Within r2SCAN+rVV10, PbAs₂Te₄ (space group No. 166) is found to have an average volume per atom of 29.7 Å³/atom. Within r2SCAN+D3(BJ), CuO (space group Fm-3m) is found to have an average volume per atom of 9.1 Å³/atom. Measurements on CuO (C2/c) find a volume of 9.85 Å³/atom (diffraction). Within HSE06, Hf₃SiC (space group No. 63) is found to have an average volume per atom of 16.5 Å³/atom. Pb4CdS3Se2 (space group I4mm) (+1.5% biaxial strain in the (110) plane) was studied in HSE06, where its average volume per atom equals 27.4 Å³/atom. ZnCdHg₂S₄ (space group No. 82) was studied in PBEsol+D3(BJ), where its average volume per atom equals 22.9 Å³/atom. MgAl₂B₆ (space group No. 166) was studied in LDA, where its average volume per atom equals 8.5 Å³/atom. La2Ir2Ni (space group Immm) (+1.5% biaxial strain in the (001) plane) was studied in HSE06, where its average volume per atom equals 21.2 Å³/atom. CsKRbBiF₆ (space group No. 146) was studied in r2SCAN, where its average volume per atom equals 21.5 Å³/atom. Within r2SCAN, stannic sulfide (SnS₂) (space group No. 58) is found to have an average volume per atom of 26.3 Å³/atom. SrAs₂Se₃S (space group No. 1) was studied in MS-PBEl, where its average volume per atom equals 30.7 Å³/atom. Within r2SCAN, BiSeO (space group No. 139) (+2% strain applied along the [001] axis) is found to have an average volume per atom of 20.9 Å³/atom. Within vdW-DF2, PdCuAl₂ (space group No. 225) is found to have an average volume per atom of 14.8 Å³/atom. LiSrP (space group No. 194) was studied in TPSS, where its average volume per atom equals 22.1 Å³/atom. Within r2SCAN, LuGaSe₂ (space group No. 6) is found to have an average volume per atom of 21.4 Å³/atom. Pb3Nb2O8 (space group R-3m) was studied in vdW-DF2, where its average volume per atom equals 17.5 Å³/atom. CuAgHgSiTe4 (space group I-4) was studied in r2SCAN, where its average volume per atom equals 29.7 Å³/atom. Within PET-OMAD-S (machine-learned potential), gamma-MoC (space group P-6m2) (+1% biaxial strain in the (10-10) plane) is found to have an average volume per atom of 10.3 Å³/atom. Ni4AuCuSn2 (space group Amm2) was studied in LDA, where its average volume per atom equals 13.3 Å³/atom. YLuV₂O₈ (space group No. 119) was studied in HSE06, where its average volume per atom equals 13.0 Å³/atom. Within PBEsol, Ti₂AlC MAX phase (space group No. 194) is found to have an average volume per atom of 13.6 Å³/atom. Ga₆SbAs₅ (space group No. 8) was studied in r2SCAN0, where its average volume per atom equals 23.6 Å³/atom. Rb₂Ga₂SiGe (space group No. 187) was studied in LDA, where its average volume per atom equals 27.9 Å³/atom. germanium (Ge) (space group No. 206) was studied in HSE06, where its average volume per atom equals 21.1 Å³/atom. As measured, Ge (Fd-3m) has a volume of 22.63 Å³/atom (298 K, diffraction). Si₂CGe (space group No. 31) (+1.2% strain applied along the [010] axis) was studied in GFN1-xTB (tight binding), where its average volume per atom equals 16.4 Å³/atom. Within MACE-MPA-0 (machine-learned potential), MgIn₂TiO₆ (space group No. 146) is found to have an average volume per atom of 11.8 Å³/atom. calcium monotelluride (CaTe) (space group No. 194) was studied in PBEsol, where its average volume per atom equals 31.6 Å³/atom. In experiments on CaTe (Fm-3m), the volume is 31.93 Å³/atom (diffraction). La2GaGe3 (space group C2) was studied in vdW-DF2 (remark: doubtful: it relaxed to a cell whose proportions differ from the given one's by over 8%), where its average volume per atom equals 26.8 Å³/atom. Ti₄Ta₄SiGe₃ (space group No. 38) (under biaxial strain of +2.4% in the (100) plane) was studied in HSE03, where its average volume per atom equals 17.5 Å³/atom. VAuAl (space group P63/mmc) was studied in HSE12 (remark: not the ground state), where its average volume per atom equals 16.1 Å³/atom. Within PBEsol, InGaY₂N₄ (space group No. 160) is found to have an average volume per atom of 15.6 Å³/atom. Within LAK, Sn₃Pb (space group No. 221) is found to have an average volume per atom of 31.2 Å³/atom. Mn₃Pt (space group No. 194) was studied in HSE06 (remark: doubtful: a missing or small moment may come from starting with too little spin, or none), where its average volume per atom equals 11.4 Å³/atom. Experimentally, Mn3Pt (Pm-3m) has a volume of 14.08 Å³/atom (diffraction).